Task: estimate the r2SCAN result for stannite Cu2CdSiTe4 (I-42m) (remark: without LO-TO splitting).
Answer: highest-frequency Γ mode without LO–TO splitting 350 cm⁻¹

Q: What does r2SCAN give for B1 CrC (+1.6% biaxial strain in the (110) plane, other dimensions held) (remark: without LO-TO splitting)?
A: The highest-frequency Γ mode without LO–TO splitting is 409 cm⁻¹.

Q: What does PBEsol+D4 give for wurtzite GaP (at 0.5 GPa) (remark: without LO-TO splitting)?
A: The highest-frequency Γ mode without LO–TO splitting is 379 cm⁻¹.
In the lab, GaP (zinc blende, F-43m) at ambient pressure shows a highest zone-centre phonon of 367 cm⁻¹ (Raman spectroscopy).

Q: What does PET-OMAD-S (machine-learned potential) give for Pb$_{7}$Sn$_{3}$ (C2/m) (+2% biaxial strain in the (001) plane, other dimensions held) (remark: without LO-TO splitting)?
A: The highest-frequency Γ mode without LO–TO splitting is 70 cm⁻¹.

Task: estimate the SevenNet-l3i5 (machine-learned potential) result for MgSc$_{3}$O (Pm$\bar{3}$m) (+4.5% shear strain between [110] and [001]) (remark: without LO-TO splitting).
Answer: highest-frequency Γ mode without LO–TO splitting 305 cm⁻¹

Q: What does PBEsol give for KLiO (P4/nmm) (remark: without LO-TO splitting)?
A: The highest-frequency Γ mode without LO–TO splitting is 550 cm⁻¹.

Q: What does r2SCAN give for BaScSe$_{2}$ (R$\bar{3}$m) (remark: without LO-TO splitting)?
A: The highest-frequency Γ mode without LO–TO splitting is 219 cm⁻¹.

Q: What does r2SCAN give for Si$_{4}$C$_{3}$Ge (Pmm2) (+2% biaxial strain in the (001) plane, other dimensions held) (remark: without LO-TO splitting)?
A: The highest-frequency Γ mode without LO–TO splitting is 757 cm⁻¹.